We ran PBEsol on a sheet of SnCdSSe (ε<sub>biax</sub> = +0.8% in plane) and found that its ionization potential (IP) is 4.46 eV.
When GaBNAs (P3m1) is calculated with r2SCAN, the V/N is 12.8 A^3/atom.
When Ca<sub>3</sub>Al<sub>2</sub>N<sub>4</sub> (C2/c, monoclinic) (under uniaxial strain of +2% in the [001] direction) is calculated with PET-OMat-S (machine-learned potential), the V/N is 13.7 A^3/atom. When unstrained Ca3Al2N4 (C2/c) is measured, the volume is 13.42 Å³/atom (293 K, diffraction).
We ran PBE on MgNiGe (Pnma) and found that its a-axis length is 6.467 Å, its b-axis lattice constant is 4.085 Å and its unit-cell edge length c is 6.951 Å. Experiment gives MgNiGe (Pnma) a = 6.474, b = 4.072, c = 6.943 Å (293 K, diffraction, on the paper's own axes).